Computed values

We ran PET-MAD-S 1.6 (machine-learned potential) on NiCu2 [I4/mmm] (+0.8% biaxial strain in the (001) plane) and found that its wavenumber of the lowest-lying optical phonon at the Brillouin zone centre (negative if imaginary) is 160.8 cm-1. We ran PET-MAD-S 1.6 (machine-learned potential) on AgCu2Al [R-3m] and found that its elastic modulus C44 is 31.22 GPa. When PbZr2SiO8 [I-4m2] (+1.6% uniaxial deformation along [001]) is calculated with GGA-PBE, the computed E_g^dir is 2.128 eV. We ran r²SCAN on Pb8LaCa3 [P-4m2] and found that its heat of formation is -0.3 eV per atom. We ran r2SCAN+rVV10 on HfZrSiTa [Pm] (remark: doubtful: it includes the strain energy of another functional's geometry) and found that its heat of formation is -0.3 eV per atom. In experiments on unstrained BPO4 (P3121), the volume is 9.48 Å³/atom (diffraction). When α-quartz-type boron phosphate ((0001) plane strained biaxially by +3%) is calculated with MACE-MPA-0 (machine-learned potential), the average volume per atom is 11 Å³ per atom. We ran rigid-ion Morse (force field) on Ti2CaSr2O7 [I4mm] ((100) plane strained biaxially by +2.25%) and found that its strain-induced change in total energy is 9.002 meV atom⁻¹ and its average in-plane stress (tensile positive) is 4.854 GPa. We ran PBE+D3(BJ) on Sn3S5Se [P3m1] and found that its elastic modulus C13 is 14.18 GPa, its elastic modulus C33 is 30.30 GPa, its elastic modulus C44 is 11.21 GPa and its VRH Poisson's ratio is 0.237. We ran r²SCAN on Al3PAsSb [P3m1] (+1.5% shear strain between [0001] and [11-20]) and found that its computed E_g is 0.8 eV. We ran SevenNet-l3i5 (machine-learned potential) on Al2Cu5Ag [Amm2] (remark: without LO-TO splitting) and found that its highest Γ-point phonon frequency is 283 cm-1. We ran r²SCAN on Ga4In3N2As5 [R3m] and found that its average volume per atom is 22 Å³ per atom. When VTaO5 [C2/m] ((001) plane strained biaxially by +2%) is calculated with HSE03, the computed E_g^dir is 2.503 eV. We ran GGA-PBE on AsPO5 [Cc] and found that its heat of formation is -1.4 eV per atom. When GeTiO4 [I4_1md] is calculated with MACE-MPA-0 (machine-learned potential), the heat of formation is -2.5 eV per atom. We ran Stillinger-Weber (force field) on Cd6S2SeTe3 [Cm] ((001) plane strained biaxially by -1%) and found that its average volume per atom is 29 Å³ per atom. When ordered Zr0.25Ti0.75O2 [Cmmm] ((010) plane strained biaxially by -2.4%) is calculated with GFN1-xTB (tight binding), the directional harmonic mean hole mass ⟨1/m_h*⟩⁻¹ is 0.918 mₑ, the strain-induced change in total energy is 15.17 meV atom⁻¹ and the average in-plane stress (tensile positive) is -11.05 GPa. We ran LDA on Ca2Mg4SbBi3 [Cm] (remark: doubtful; without LO-TO splitting) and found that its highest Γ-point phonon frequency is 289 cm-1. When Zr2CP [P4/mmm] is calculated with MACE-MPA-0 (machine-learned potential), the elastic modulus C44 is 80.00 GPa, the VRH Poisson's ratio is 0.221, the longitudinal wave speed c_L in a polycrystal is 7.082 km s⁻¹, the transverse wave speed c_T in a polycrystalline solid is 4.241 km s⁻¹ and the Debye temperature derived from elastic moduli is 555.9 K. When BST50 (BaSrTi2O6) [Amm2] ((001) plane strained biaxially by +2.4%) is calculated with r²SCAN, the strain-induced change in total energy is 15.36 meV atom⁻¹ and the average in-plane stress (tensile positive) is 7.826 GPa. We ran r2SCAN+D3(BJ) on RbBSe3 [P21/c] (+0.8% biaxial strain in the (100) plane) and found that its computed E_g is 1.9 eV. We ran GGA-PBE on Ga2InScO6 [P-3m1] and found that its directional harmonic mean hole mass ⟨1/m_h*⟩⁻¹ is 2.314 mₑ. We ran GGA-PBE on Mn13Dy3Mg2 [C2/m] and found that its average volume per atom is 15 Å³ per atom. When potassium metaantimonate (KSbO3) [Pnma] (+2.4% biaxial strain parallel to (100), zero out-of-plane strain) is calculated with GGA-PBEsol, the mean distance to the closest neighbouring atom is 2.166 angstrom, the shortest center-to-vertex distance in the Sb coordination polyhedron is 2.018 angstrom and the maximum first-shell bond length around antimony is 2.043 angstrom. In the lab, AlP (F-43m) shows a band gap of 2.45 eV (300 K). When cubic aluminum phosphide is calculated with GW (G0W0 from PBEsol), the computed E_g is 2.3 eV. We ran GGA-PBE on Pt2Ni2GeSi3 [Pm] and found that its heat of formation is -0.5 eV per atom. When Sn3Pb3Ca2 [P-4m2] is calculated with PET-MAD-S 1.6 (machine-learned potential) (remark: without LO-TO splitting), the highest Γ-point phonon frequency is 162 cm-1. Experiment gives SrZrO3 (Pnma) a volume of 13.79 Å³/atom (diffraction). When cubic SrZrO3 [Pm-3m] is calculated with LAK, the average volume per atom is 15 Å³ per atom. When MgCaS2 [Imma] is calculated with LDA (remark: doubtful: it includes the strain energy of another functional's geometry), the heat of formation is -2.0 eV per atom. When LaSrBi [Imm2] is calculated with WC, the average DOS within approximately ±0.2 eV of the Fermi level is 1.106 states/eV per atom. We ran PET-OMAD-S+D3(BJ) (machine-learned potential) on WMoS4 [C2/m] and found that its average volume per atom is 16 Å³ per atom. When an atomically thin sheet of ordered InTe0.5Se0.5 (isotropic in-plane strain of +2%) is calculated with PET-OMat-S (machine-learned potential), the strain-induced change in total energy is 5.494 meV atom⁻¹ and the average in-plane stress σ_2D (+ tensile, − compressive) is 1.078 N/m. When ZrSiO4 (I41/amd) is measured, the volume is 10.90 Å³/atom (diffraction). We ran GGA-PBEsol on zirconium silicate (ZrSiO4) [P321] and found that its average volume per atom is 20 Å³ per atom.